Computed values

With vdW-DF3-opt1, we obtain for Mg₂Cd₃ZnSe₆ [P4̄m2, #115] an atomic volume of 26.3 Å3/atom.
With DFT-PBEsol, we obtain for NaMgP [P4/nmm] a formation enthalpy of -0.61 eV per atom.
Calculations on Ba3LaO4 [I4/mmm] with OFR2 yield a calculated bandgap energy of 0.00 eV.
Calculations on Ta₂Tl [I4/mmm, #139] with HISS yield a calculated bandgap energy of 0.00 eV.
With MACE-MPA-0 (machine-learned potential), we obtain for BeCu₂SnTe₄ [I4̄, #82] (uniaxial strain ε = -1.6% along [100]) (remark: without LO-TO splitting) a top zone-centre optical mode of 440 1/cm.
Calculations on YCuZnAl₂ [I4mm, #107] with PET-MAD-S 1.6 (machine-learned potential) yield a single-crystal elastic constant C44 of 56.60 GPa, a Poisson's ratio from the Hill-averaged bulk and shear moduli of 0.262, a polycrystalline longitudinal sound velocity of 5.426 km/s, a vt (polycrystal) of 3.081 km/s and a ΘD (elastic) of 391.4 K.
Calculations on Nb₂BC [Amm2, #38] with AM05+SOC yield a DOS within ~0.2 eV of EF of 0.391 states/eV per atom.
With DFT-PBEsol, we obtain for GaIn₄As₃P₂ [R3m, #160] a formation enthalpy of -0.19 eV per atom.
With DFT-PBEsol, we obtain for LaAl₃C₃ [P6₃/mmc, #194] an atomic volume of 13.3 Å3/atom.
Calculations on Tl₃In₂Cl₂Br₃ [Cm, #8] (biaxially strained by +2.4% in the (001) plane) with r²SCAN+SOC yield a calculated bandgap energy of 1.99 eV.
Calculations on K4Au4SeS3 [Pm] with hybrid DFT (HSE06) yield a calculated bandgap energy of 2.96 eV.
With GFN1-xTB (tight binding), we obtain for InGa₆As₇ [R3m, #160] an atomic volume of 24.2 Å3/atom.
With DFT-PBEsol, we obtain for CaC2-type BaO₂ (uniaxial strain ε = -1.5% along [110]) an energy relative to the unstrained structure of 1.796 meV atom⁻¹ and a uniaxial stress (tension positive) of -2.240 GPa.
Measurements on unstrained ZrO2 (tetragonal, P42/nmc) find a band gap of 5.8 eV. Calculations on tetragonal ZrO₂ (sheared by +4.5% between the [100] and [001] axes) with hybrid DFT (HSE06) yield a calculated bandgap energy of 5.70 eV.
Calculations on LiYOS [P4/nmm, #129] with DFT-PBEsol yield a formation enthalpy of -2.53 eV per atom.
With r²SCAN+D3(BJ), we obtain for MgHg3S4 [P3m1] (+2.25% shear strain between [1-100] and [0001]) a calculated minimum direct energy gap of 0.447 eV.
Calculations on XeF₂ [I4/mmm, #139] (at p = 2 GPa) with DFT (LDA) yield a lowest zone-center optical phonon frequency (negative if imaginary) of 158.1 1/cm.
With WC, we obtain for RbBaAs [P4/nmm, #129] a calculated minimum direct energy gap of 0.640 eV.
With evGW0@r²SCAN, we obtain for AgMgAsS₄ [I4̄, #82] a calculated minimum direct energy gap of 3.510 eV.
Calculations on CuAg [Pmmn, #59] with PET-OMAD-S (machine-learned potential) yield a Voigt–Reuss–Hill shear modulus of 36.02 GPa, a Young's modulus E in the Hill approximation of 99.06 GPa, a Poisson's ratio from the Hill-averaged bulk and shear moduli of 0.375, a polycrystalline longitudinal sound velocity of 4.236 km/s, a vt (polycrystal) of 1.893 km/s and a ΘD (elastic) of 262.8 K.
Calculations on Ga2GeTe [I-42d] with MS-PBEl yield an atomic volume of 26.9 Å3/atom.
When VB (Cmcm) is measured, the formation enthalpy is -33.1 kcal/mol, or -0.718 eV/atom (298 K). Calculations on VB [I4₁/amd, #141] with hybrid DFT (HSE06) (remark: doubtful: it includes the strain energy of another functional's geometry) yield a formation enthalpy of -0.99 eV per atom.
Calculations on Mg₂LiNi [P4/mmm, #123] with RPA@r²SCAN yield a formation enthalpy of -0.04 eV per atom.
With DFT (r2SCAN), we obtain for MgAl3 [I4/mmm] (on the lattice of VAl3) (remark: without LO-TO splitting) a top zone-centre optical mode of 419 1/cm.
With DFT-PBEsol, we obtain for ScNbO₄ [F4̄3m, #216] (with the lattice vectors of AlNbO₄) (remark: without LO-TO splitting) a top zone-centre optical mode of 1213 1/cm.
With DFT-PBEsol, we obtain for RbMgAs [P4/nmm, #129] (remark: without LO-TO splitting) a top zone-centre optical mode of 288 1/cm.
Calculations on MnGa2 [P6/mmm] with DFT (LDA) yield a DOS within ~0.4 eV of EF of 0.577 states/eV per atom and a largest atomic spin magnetic moment of 3.805 Bohr magnetons.
With DFT (r2SCAN), we obtain for PbGe [Imm2, #44] (remark: metallic, and in good metals electrons carry most of the heat; the lattice part leaves out scattering by electrons, so may be too high) a lowest zone-center optical phonon frequency (negative if imaginary) of 35.84 1/cm and an isotropic average of the lattice thermal conductivity tensor at 300 K of 6.065 W m-1 K-1.
Calculations on SnN [P6̄2m, #189] with r²SCAN+rVV10 yield a DOS within ~0.2 eV of EF of 0.136 states/eV per atom.
Calculations on Ga5N3P2 [R-3m] with DFT (r2SCAN) yield a lowest zone-center optical phonon frequency (negative if imaginary) of -42.16 1/cm.
Calculations on CaScLiS₃ [C2/m, #12] with GAM yield an electron band mass of 0.58 mₑ.
In experiments on Cd0.5Zn0.5S0.5Se0.5 (wurtzite, P63mc), the band gap is 2.43 eV (film, 300 K, optical transmission). Calculations on ZnCdSSe [Cm, #8] (biaxially strained by -0.5% in the (001) plane) with hybrid DFT (HSE06) yield a calculated minimum direct energy gap of 2.139 eV.